Computed values

MACE-MPA-0 (machine-learned potential) run on ScNb intermetallic (No. 187), superlattice, 3/3 stacking finished: volume = 21.2 Å³/atom
PBEsol run on CoNiSi2Ge2 (No. 99), superlattice, 1/1 stacking finished: volume = 13.8 Å³/atom
PET-OMAD-S (machine-learned potential) run on BaLaAl4 intermetallic (No. 191) finished: volume = 26.2 Å³/atom
r2SCAN run on Mg3Zn3S2Se4 (P-4m2), 1 + 1 superlattice finished: volume = 23.3 Å³/atom
PET-MAD-S 1.6+D3(BJ) (machine-learned potential) run on Al2AsPS4Se4 (P2), 1 + 1 superlattice finished: volume = 26.3 Å³/atom
PET-OMat-S (machine-learned potential) run on AlB2-type TaB2 (P6/mmm) finished: volume = 9.2 Å³/atom [lab value: volume = 8.93 Å³/atom (diffraction)]
PBE run on cubic STO (No. 221) finished: volume = 12.2 Å³/atom [lab value: volume = 11.85 Å³/atom (diffraction)]
PBE run on Cu3Sn intermetallic (No. 194) finished: volume = 14.7 Å³/atom [lab value: Cu3Sn (Cmcm): volume = 14.29 Å³/atom (293 K, diffraction)]
r2SCAN run on LiBiTiSnO6 (No. 146), superlattice, 1/1 stacking finished: volume = 12.0 Å³/atom
LDA run on TiSe (Pnma) finished: volume = 16.5 Å³/atom [lab value: volume = 17.56 Å³/atom (diffraction)]
PBE run on TaAsP (No. 59), superlattice, 2/2 stacking finished: volume = 15.7 Å³/atom
r2SCAN+rVV10 run on PdBrCl (R3m), 1 + 1 superlattice finished: volume = 22.0 Å³/atom
LDA run on YBiO2Cl2 (No. 11), superlattice, 4/4 stacking finished: volume = 16.9 Å³/atom
PBE run on NiAgCu2Al2 intermetallic (No. 99), superlattice, 1/1 stacking finished: volume = 13.5 Å³/atom
PET-OMat-S (machine-learned potential) run on PtNi2Cu intermetallic (No. 156) finished: volume = 12.6 Å³/atom
PBEsol run on cesium gold telluride CsAuTe (No. 51) finished: volume = 38.5 Å³/atom [lab value: volume = 39.55 Å³/atom (diffraction)]